Simulation summary

Q: What does HSE06 give for RbAuTe (Pmma)?
A: The computed electronic band gap is 1.5 eV.

Q: What does r2SCAN+D3(BJ) give for tetragonal Ga2InAlSb4 (P-4m2) (1 + 1 superlattice)?
A: The computed electronic band gap is 0.2 eV.

Task: estimate the LDA (VWN) result for Mo2W2S4Se3Te (Pm) (1 + 1 superlattice).
Answer: computed electronic band gap 0.7 eV

Task: estimate the PBE result for orthorhombic TaHfLi2 (Pmm2).
Answer: computed electronic band gap 0.0 eV

Task: estimate the LDA result for a two-dimensional crystal of copper iodide (CuI).
Answer: computed electronic band gap 2.0 eV

Q: What does LDA give for a two-dimensional crystal of Si3H (two layers, parallel, H over a hollow)?
A: The computed electronic band gap is 0.8 eV.

Task: estimate the HSE06@PBE result for a two-dimensional crystal of indium monosulfide (InS) (two layers, parallel, S over S).
Answer: computed electronic band gap 2.3 eV

Task: estimate the PBEsol result for monoclinic TaZrGe2Si2 (C2) (1 + 1 superlattice).
Answer: computed electronic band gap 0.0 eV

Q: What does rVV10 give for a two-dimensional crystal of GeGaSbTe4 (two layers, turned 180°, Te over Ga)?
A: The computed electronic band gap is 0.0 eV.

Task: estimate the PBEsol+D3 result for a two-dimensional crystal of indium monotelluride (InTe) (two layers, parallel, Te over Te).
Answer: computed electronic band gap 1.3 eV

As measured, CdS (P63mc) has a band gap of 2.5 eV.
Task: estimate the PBEsol result for rock-salt cadmium sulphide (remark: doubtful: the gap is so narrow that the bands may be crossed or inverted).
Answer: computed electronic band gap 0.1 eV

Q: What does r2SCAN+D3(BJ) give for monoclinic Cu2RbCsS4 (C2/m) (2 + 2 superlattice)?
A: The computed electronic band gap is 1.1 eV.

When LiTaO3 (R3c) is measured, the band gap is 4.7 eV.
Task: estimate the HSE06@PBE result for ferroelectric LiTaO3 (R3c).
Answer: computed electronic band gap 5.7 eV

Q: What does optB86b-vdW give for monoclinic Al2GaInO6 (Cm) (1 + 1 superlattice)?
A: The computed electronic band gap is 2.8 eV.

Q: What does WC give for rhombohedral AlGaSc2O6 (R3)?
A: The computed electronic band gap is 4.6 eV.

Q: What does GW (G0W0@PBE) give for rhombohedral AlScBi2O6 (R3m) (1 + 1 superlattice)?
A: The computed electronic band gap is 3.4 eV.

Task: estimate the vdW-DF-cx result for a two-dimensional crystal of molybdenum disulphide (MoS2) (two layers, turned 180°, S over S).
Answer: computed electronic band gap 1.6 eV

Q: What does PBE+D3(BJ) give for a sheet of SnS2 (two layers, parallel, S over a deeper S)?
A: The computed electronic band gap is 1.5 eV.

Q: What does PBEsol+D3(BJ) give for a sheet of InGaSe2 (two layers, turned 180°, Se over Se)?
A: The computed electronic band gap is 1.2 eV.

Task: estimate the r²SCAN result for tetragonal AlCuCoMn (P4mm) (remark: not the ground state).
Answer: computed electronic band gap 0.0 eV

Q: What does optB88-vdW give for monoclinic Ag2K4AsP (C2/m) (2 + 2 superlattice)?
A: The computed electronic band gap is 1.2 eV.

Q: What does r2SCAN+D3(BJ) give for a two-dimensional crystal of BiSbSeTe2?
A: The computed electronic band gap is 1.0 eV.

Task: estimate the LDA result for ScTaO4 (Cmmm).
Answer: computed electronic band gap 2.3 eV

Q: What does PBEsol give for tetragonal Ru2LaKO6 (P4/mmm)?
A: The computed electronic band gap is 0.0 eV.

Q: What does revPBE give for TaInSe2 (P-6m2)?
A: The computed electronic band gap is 0.0 eV.

Task: estimate the GW (G0W0@PBE) result for trigonal ScBN2 (P3m1).
Answer: computed electronic band gap 2.9 eV

Q: What does PBEsol0 give for monoclinic AlInScN3 (Cm)?
A: The computed electronic band gap is 3.5 eV.

As measured, Si0.5Ge0.5 (alloy, amorphous) has an optical gap of 1.43 eV (film, hydrogenated a-Si,Ge:H, about 50 at.% Ge, magnetron sputtered, Tauc plot).
Q: What does PBE give for orthorhombic SiGe (Pmma) (4 + 4 superlattice)?
A: The computed electronic band gap is 0.3 eV.

Task: estimate the PBE+D3(BJ) result for a sheet of WSeTe.
Answer: computed electronic band gap 1.4 eV

Task: estimate the PW91 result for a two-dimensional crystal of platinum diselenide (PtSe2) (two layers, parallel, Se over a deeper Se).
Answer: computed electronic band gap 0.2 eV

Task: estimate the r2SCAN+D3(BJ) result for trigonal Ga3PAsSb (P3m1).
Answer: computed electronic band gap 0.0 eV

Task: estimate the PBEsol result for In2Al2PNSb2 (P3m1) (2 + 2 superlattice).
Answer: computed electronic band gap 0.0 eV